DFT results

crystal, space group, method, volume [Å³/atom], expt.
LaS2, #71, DFT (PBEsol), 25, LaS2 (Pnma): volume = 22.93 Å³/atom (diffraction)
Bi2S3, #167, r2SCAN+D4, 27, Bi2S3 (Pnma): volume = 24.91 Å³/atom (diffraction)
SrCaNi4F12, C2/m, DFT (PBEsol), 13, -
AgSbTe, #12, PET-OMat-S (machine-learned potential), 30, -